Benchmark for KDyS2 (R-3m)

Lattice constant a
- experiment: 4.03 Å (α-NaFeO2 type, X-ray diffraction)
- calculated, GGA-PBE: 4.063 Å

Volume
- experiment: 25.68 Å³/atom (294 K, diffraction)
- calculated, r²SCAN: 25.75 Å³/atom
- calculated, vdW-DF3-opt2: 25.16 Å³/atom
- calculated, GGA-PBE: 26.32 Å³/atom
- calculated, HSE06: 25.87 Å³/atom
- calculated, PET-OMat-S (machine-learned potential): 26.18 Å³/atom
- calculated, rev-vdW-DF2: 25.36 Å³/atom
- calculated, r2SCAN+rVV10: 25.36 Å³/atom

Lattice constant c
- experiment: 21.89 Å (294 K, diffraction)
- calculated, GGA-PBE: 22.1 Å